We ran r²SCAN+rVV10 on InSb3Se6 (space group P21/m) and found that its ΔH_f is -0.38 eV atom⁻¹.
When CaSi7P10 (space group P1) is calculated with r²SCAN, the ΔH_f is -0.30 eV atom⁻¹.
We ran r²SCAN+rVV10 on La₂PbTe (space group P4/mmm) and found that its ΔH_f is -1.38 eV atom⁻¹.
We ran r²SCAN on Ga4As3N (space group P-43m) and found that its ΔH_f is -0.28 eV atom⁻¹.
When KBiS2 (space group R-3m) is calculated with r²SCAN, the ΔH_f is -0.93 eV atom⁻¹.
When ordered BeSe₀.₅S₀.₅ (space group P4̄m2) is calculated with r²SCAN, the ΔH_f is -1.06 eV atom⁻¹.
We ran r²SCAN+rVV10 on Rb₂Pb(SeO₃)₂ (space group R3̄m) and found that its ΔH_f is -1.42 eV atom⁻¹.
When half-Heusler VRuSb (space group F4̄3m) is calculated with r²SCAN, the ΔH_f is -0.32 eV atom⁻¹.
We ran r²SCAN on FeCoGa (space group P3̄m1) and found that its ΔH_f is -0.14 eV atom⁻¹.
When Ag₂CdSiTe₃Se (space group Cm) is calculated with r²SCAN, the ΔH_f is -0.27 eV atom⁻¹.
When LaRhGe (space group P2₁/c) is calculated with r²SCAN, the ΔH_f is -0.98 eV atom⁻¹.
When Mn₂CoB₂ (space group Cmmm) is calculated with r²SCAN, the ΔH_f is -0.37 eV atom⁻¹.
We ran r²SCAN on NiAs-type TiSb and found that its ΔH_f is -0.57 eV atom⁻¹. Measurements on it find a formation enthalpy of -0.656 eV per atom (give or take 0.025, at 298 K, by direct synthesis calorimetry).
When Mg₃BN₃ (space group P6₃cm) is calculated with r²SCAN, the ΔH_f is -1.04 eV atom⁻¹.
When Ti2GeO6 (space group Ibam) is calculated with r²SCAN+U, the ΔH_f is -2.71 eV atom⁻¹.
We ran r²SCAN on AgGaTeSe (space group I2₁2₁2₁) and found that its ΔH_f is -0.43 eV atom⁻¹.
When LiPF₆ (space group R3̄) is calculated with r²SCAN+rVV10, the ΔH_f is -3.00 eV atom⁻¹. Experiment gives it a formation enthalpy of -2296 kJ/mol (298.15 K).
We ran PBEsol on Cr5GeB2 (space group I4/mcm) and found that its ΔH_f is -0.31 eV atom⁻¹.
We ran r²SCAN on PbNiF₆ (space group R3̄) and found that its ΔH_f is -2.16 eV atom⁻¹.
We ran r²SCAN on Nb₄GaC₂ (space group Cmcm) and found that its ΔH_f is -0.59 eV atom⁻¹.
We ran r²SCAN+U on TlMnF₆ (space group P1̄) and found that its ΔH_f is -2.37 eV atom⁻¹.
When Mg₂Sn₂AsP₃ (space group C2) is calculated with r²SCAN, the ΔH_f is -0.41 eV atom⁻¹.
We ran r²SCAN+rVV10 on ordered Ga₀.₅Al₀.₅Bi (space group I4̄2d) and found that its ΔH_f is 0.02 eV atom⁻¹.
When In₃AsP₂ (space group Cc) is calculated with r²SCAN+rVV10, the ΔH_f is -0.35 eV atom⁻¹.
When Nb4O5 (space group P42/nmc) is calculated with r²SCAN, the ΔH_f is -2.41 eV atom⁻¹.
When C₁₄S₄F₈ (space group P2₁/c) is calculated with r²SCAN+D4, the ΔH_f is -0.44 eV atom⁻¹.
When Y₂CTe (space group P6₃/mmc) is calculated with r²SCAN, the ΔH_f is -1.09 eV atom⁻¹.
We ran r²SCAN on CaRu2B2 (space group I4/mmm) (no spin) and found that its ΔH_f is -0.42 eV atom⁻¹.
When ZrV3O9 (space group P21) is calculated with r²SCAN+U, the ΔH_f is -2.69 eV atom⁻¹.
When Zn3O(SO4)2 (space group P21/m) is calculated with r²SCAN, the ΔH_f is -1.57 eV atom⁻¹. Experiment gives Zn3O(SO4)2 (phase not stated) a formation enthalpy of -2320.4 kJ/mol, or -1.7178 eV/atom (298 K).
We ran r²SCAN+U+rVV10 on Mn3(SeO3)4 (space group P21/c) and found that its ΔH_f is -1.26 eV atom⁻¹.
We ran r²SCAN+U on Bi₂VO₅ (space group Ama2) and found that its ΔH_f is -1.73 eV atom⁻¹.